{"compound": "stannite-type Ag2S4SnZn", "system": "vanadium on the tin site, 1/4 substitution", "method": "DFT (PBEsol)", "M_tot per cell [μ_B]": 0.963, "highest spin moment of any atom [μ_B]": 0.905}
{"compound": "Ba2CrO6Zr", "space_group": "Fm-3m, no. 225", "system": "indium on the chromium site (In_{Cr}), 1/4 substitution", "method": "HSE06 hybrid DFT", "D(E) averaged from about 0.4 eV below to about 0.4 eV above E_F [states/eV per atom]": 0.285, "electron spin polarization in an energy window around E_F [%]": 59.03, "M_tot per cell [μ_B]": 5.012, "highest spin moment of any atom [μ_B]": 1.698}
{"compound": "AgAuMn", "space_group": "I4mm, no. 107", "system": "(110)-oriented surface, 4.7 Å thin film", "method": "r2SCAN meta-GGA", "total magnetic moment per atom [μB per atom]": 1.51}
{"compound": "pyrite CoS2", "method": "r2SCAN meta-GGA", "D(E) averaged from about 0.4 eV below to about 0.4 eV above E_F [states/eV per atom]": 0.311, "electron spin polarization in an energy window around E_F [%]": 99.97, "highest spin moment of any atom [μ_B]": 1.050, "experiment": "ordered moment 0.882 μB (pyrite type, single crystal, for Co, 20 K, unpolarised neutron diffraction)"}
{"compound": "Cl6Cs2Ru", "space_group": "Fm-3m, no. 225", "system": "(110)-oriented surface, 3.6 Å thin film", "method": "HISS", "highest spin moment of any atom [μ_B]": 1.655}
{"compound": "In3La2MgZn4", "space_group": "C222, no. 21", "system": "cadmium on the indium site (Cd_{In}) (4-fold site), 1/9 substitution", "method": "r2SCAN meta-GGA", "lattice parameter along the a axis [Å]": 6.346, "cell length b [Å]": 6.358, "cell length c [Å]": 11.30, "mean distance between the dopant and its 4 nearest neighbours [Å]": 2.715, "per-atom volume change ΔV/V_0 [%]": 0.016}
{"compound": "Zn6SeTe5", "space_group": "Cm", "system": "neutral Zn vacancy (site 3 of 6), 36-atom cell", "method": "r2SCAN meta-GGA", "average outward breathing displacement of the defect's nearest neighbours [Å]": -0.110, "maximum displacement of a host atom from its unrelaxed position [Å]": 0.206}
{"compound": "BiNbO4", "space_group": "P-1, no. 2", "system": "platinum on the bismuth site (Pt_{Bi}) (7-fold site), dopant: Pt, 12.5%", "method": "HSE06 hybrid DFT", "calculated largest spacing between adjacent energy levels near the Fermi level [eV]": 2.033, "calculated E_LUMO − E_HOMO [eV]": 1.757, "M_tot per cell [μ_B]": 1, "highest spin moment of any atom [μ_B]": 0.494, "experiment": "undoped BiNbO4 (P-1): band gap 3.36 eV (powder, diffuse reflectance)"}
{"compound": "Ag3CuGa4Pt8", "space_group": "Immm, no. 71", "method": "PET-OMAD-S (machine-learned potential)", "polycrystalline transverse sound velocity [km s⁻¹]": 1.681, "Θ_D (elastic) [K]": 230.8}
{"compound": "Mo3N4Ru", "space_group": "P-6m2, no. 187", "system": "manganese on the molybdenum site (Mn_{Mo}) (site 4 of 4), dopant: Mn, 5.56%", "method": "r2SCAN meta-GGA", "remark": "doubtful", "M_tot per cell [μ_B]": 11.44}
{"compound": "Cr3KS5", "space_group": "C2/m, no. 12", "system": "neutral missing chromium atom (v_{Cr}) (site 4 of 4), calculated in a cell of 36 atoms", "method": "ωB97X", "remark": "not the ground state; doubtful", "calculated largest spacing between adjacent energy levels near the Fermi level [eV]": 4.724, "calculated E_LUMO − E_HOMO [eV]": 4.724, "M_tot per cell [μ_B]": 30}
{"compound": "BaCd2Cs2S4", "space_group": "C2/m, no. 12", "method": "r2SCAN meta-GGA", "lattice parameter along the a axis [Å]": 16.94, "cell length b [Å]": 4.395, "cell length c [Å]": 8.399, "density [g/cc]": 4.288, "average nearest-neighbor distance ⟨d_NN⟩ [Å]": 2.838, "angle between the a and c axes of the conventional cell [degrees]": 110.5}
{"compound": "Ruddlesden-Popper Ba2SnO4", "space_group": "I4/mmm", "system": "Ni substituting for Sn, 1 in 5", "method": "r2SCAN meta-GGA", "lattice parameter along the a axis [Å]": 4.113, "cell length c [Å]": 13.26, "mean distance between the dopant and its 6 nearest neighbours [Å]": 1.950, "per-atom volume change ΔV/V_0 [%]": -2.566}
{"compound": "Ca2ZnNBi", "space_group": "P21/m", "method": "rev-vdW-DF2", "D(E) averaged from about 0.4 eV below to about 0.4 eV above E_F [states/eV per atom]": 0.160}
{"compound": "CdGa5In2S2Se6", "space_group": "Cm, no. 8", "system": "long dopant–dopant distance", "method": "r²SCAN+D3(BJ)", "d_min(Cd–Cd) [Å]": 4.544}
{"compound": "Au4BiK8P2Sb", "space_group": "Imm2, no. 44", "method": "r2SCAN meta-GGA", "calculated band gap [eV]": 1.22}
{"compound": "In2MgPo4", "space_group": "I-42m, no. 121", "method": "PET-MAD-S 1.6 (machine-learned potential)", "volume per atom [Å3/atom]": 38.4}
{"compound": "BFe3", "space_group": "Pnma, no. 62", "system": "(010)-oriented surface, 16.3 Å thin film", "method": "HSE12s", "total magnetic moment per atom [μB per atom]": 2.11}
{"compound": "Ge3InIr4Sr2", "space_group": "P-4m2, no. 115", "system": "neutral missing iridium atom (v_{Ir}) (site 2 of 3), calculated in a cell of 30 atoms", "method": "BEEF-vdW", "D(E) averaged from about 0.4 eV below to about 0.4 eV above E_F [states/eV per atom]": 0.472}
{"compound": "NiRu3Y4", "space_group": "I4/mmm, no. 139", "method": "DFT (PBEsol)", "single-crystal elastic constant C33 [GPa]": 199.5, "single-crystal elastic constant C44 [GPa]": 41.46, "Poisson's ratio ν_H in the Hill approximation": 0.319, "polycrystalline longitudinal sound velocity [km s⁻¹]": 4.794, "polycrystalline transverse sound velocity [km s⁻¹]": 2.472, "Θ_D (elastic) [K]": 309.9}
{"compound": "C2Y", "space_group": "Fmmm, no. 69", "method": "MS-PBEl", "volume per atom [Å3/atom]": 14.1, "experiment": "C2Y (I4/mmm): volume 13.95 Å³/atom (diffraction)"}
{"compound": "Mg5S3SeTe", "space_group": "Cm, no. 8", "method": "DFT (PBEsol)", "E_form [eV/atom]": -1.26}
{"compound": "AuClRb2", "space_group": "R-3m, no. 166", "system": "sulfur on the chlorine site (S_{Cl}), 1/7 substitution", "method": "DFT-LDA", "calculated largest spacing between adjacent energy levels near the Fermi level [eV]": 2.462, "calculated E_LUMO − E_HOMO [eV]": 0.000}
{"compound": "Ti10Sn7", "space_group": "P-31m", "method": "DFT-LDA", "calculated band gap [eV]": 0.00}
{"compound": "B2C2FeMn3", "space_group": "Pm, no. 6", "method": "r2SCAN meta-GGA", "polycrystalline longitudinal sound velocity [km s⁻¹]": 7.246, "polycrystalline transverse sound velocity [km s⁻¹]": 4.353, "Θ_D (elastic) [K]": 699.5}
{"compound": "Ga2GeO8Sc2", "space_group": "C2/m, no. 12", "method": "HSE06 hybrid DFT", "calculated largest spacing between adjacent energy levels near the Fermi level [eV]": 4.856, "calculated E_LUMO − E_HOMO [eV]": 4.856}
{"compound": "AlLa14Y", "space_group": "P4/mmm, no. 123", "system": "neutral aluminum-on-lanthanum antisite defect (Al_{La}) (site 1 of 5), pure-element reservoirs, 32-atom supercell", "method": "DFT (PBEsol)", "formation energy [eV]": -0.59}
{"compound": "Ag2CaGa", "space_group": "R-3m, no. 166", "system": "(10-10)-oriented surface, 5.2 Å thin film", "method": "r2SCAN meta-GGA", "average nearest-neighbor distance ⟨d_NN⟩ [Å]": 2.776, "height difference between the highest and lowest nuclei in the film [Å]": 3.588, "shortest interatomic contact [Å]": 2.604}
{"compound": "Br3Cs2I", "space_group": "Cm, no. 8", "method": "r2SCAN meta-GGA", "remark": "doubtful: the cell and its end members may not have kept one structure", "ΔH_mix relative to CsBr2 (C2/m) and CsI2 (C2/m) [meV atom⁻¹]": -37.84}
{"compound": "LaNiGa", "space_group": "P63/mmc", "system": "(11-20) surface, 4.3 Å film", "method": "HSEsol", "remark": "doubtful: it includes the strain energy of another functional's geometry", "surface energy [J/m^2]": 1.21}
{"compound": "AsBiCd2Cs2", "space_group": "P4mm, no. 99", "system": "neutral interstitial cesium (Cs_{i}), pure-element reservoirs, 24-atom supercell", "method": "PET-OMat-S (machine-learned potential)", "formation energy [eV]": 1.51}
{"compound": "Y6PAs5", "space_group": "C2/m", "system": "Ba substituting for Y (site 1 of 2), 1 in 18", "method": "OFR2", "D(E) averaged from about 0.4 eV below to about 0.4 eV above E_F [states/eV per atom]": 0.170}